- orthorhombic lanthanum lutetium oxide: HSE06 hybrid DFT calculated minimum direct energy gap 6.36 eV, calculated SOC-corrected band gap 6.33 eV, calculated minimum vertical band gap in the presence of SOC 6.38 eV [expt.: optical gap = 5.6 eV (at an unstated temperature, on a single crystal), optical gap = 5.6 eV (perovskite)]
- Pr3ReO7 (Cmcm, no. 63): HSE06 hybrid DFT (remark: 4f levels left out) calculated minimum direct energy gap 1.66 eV
- MnSnMoO6 (P42nm, no. 102): HSE06 hybrid DFT calculated minimum direct energy gap 1.76 eV
- MgTe (magnesium telluride) (Pm-3n, no. 223): HSE06 hybrid DFT calculated minimum direct energy gap 3.03 eV, calculated SOC-corrected band gap 2.91 eV, calculated minimum vertical band gap in the presence of SOC 2.91 eV [expt.: MgTe (F-43m): band gap = 3.6 eV]
- KScW2O8 (potassium scandium double tungstate) (C2/c, no. 15): HSE06 hybrid DFT calculated minimum direct energy gap 4.78 eV, calculated SOC-corrected band gap 4.68 eV, calculated minimum vertical band gap in the presence of SOC 4.75 eV
- inverse spinel copper(II) gallate (P4122, no. 91): HSE06 hybrid DFT calculated minimum direct energy gap 3.51 eV
- K2Hf(OH)6 (R-3): HSE06 hybrid DFT calculated minimum direct energy gap 7.06 eV, calculated SOC-corrected band gap 6.92 eV, calculated minimum vertical band gap in the presence of SOC 7.05 eV
- RbCeNbO5 (C2/c): HSE06 hybrid DFT calculated minimum direct energy gap 3.97 eV, calculated SOC-corrected band gap 3.83 eV, calculated minimum vertical band gap in the presence of SOC 3.85 eV
- C11H13BrN2O2 (P21): r2SCAN+rVV10 calculated minimum direct energy gap 3.46 eV
- TiSbS3 (Pnma): HSE06 hybrid DFT calculated minimum direct energy gap 0.81 eV
- Li2CoSnS4 (Pc, no. 7): HSE06 hybrid DFT calculated minimum direct energy gap 3.23 eV, calculated SOC-corrected band gap 3.02 eV [expt.: band gap = 2.42 eV (monoclinic)]
- cubic antiperovskite Rb3OBr: HSE06 hybrid DFT calculated minimum direct energy gap 1.61 eV, calculated SOC-corrected band gap 1.60 eV